DFT results

Calculations on orthorhombic Fe-Pt-Cu compound FePtCu (Imm2, no. 44) (parallel spin alignment) with MS-PBEl yield a magnetic moment per atom of 1.15 μ_B/atom.

With BLYP, we obtain for tetragonal Fe-In compound Fe$_5$In (P4/mmm, no. 123) a magnetic moment per atom of 1.87 μ_B/atom.

Calculations on α-O (C2/m) (+2% uniaxial strain along [010], other dimensions held) with HISS (remark: doubtful: a reported test of magnetic order or of stability may not show what is said of it) yield a magnetic moment per atom of 1.00 μ_B/atom.

Calculations on tetragonal Al$_4$Ni$_2$CoFeIr$_4$Zr$_4$ (I$\bar{4}$2m, no. 121) (ε$_{biax}$ = +4.5% in the (001) plane) with r2SCAN meta-GGA yield a magnetic moment per atom of 0.08 μ_B/atom.

With DFT-LDA, we obtain for FeIr2Rh (I-4m2) a magnetic moment per atom of 0.52 μ_B/atom.

Calculations on tetragonal MnCsOSe (P4/nmm, no. 129) with PBEsol+U+SOC (remark: not the ground state) yield a magnetic moment per atom of 1.00 μ_B/atom.

With r2SCAN+rVV10, we obtain for trigonal BaIrPtO$_6$ (barium iridium platinum oxide) (P312, no. 149) (ε$_{biax}$ = -0.5% in the (0001) plane) a magnetic moment per atom of 0.33 μ_B/atom.

With LDA (VWN), we obtain for orthorhombic Fe$_2$AlB$_2$ (iron aluminum boride) (Cmmm, no. 65) a magnetic moment per atom of 0.39 μ_B/atom. When it is measured, the saturation moment per atom is 0.5 μB (orthorhombic AlFe2B2 type, powder, SQUID magnetometry).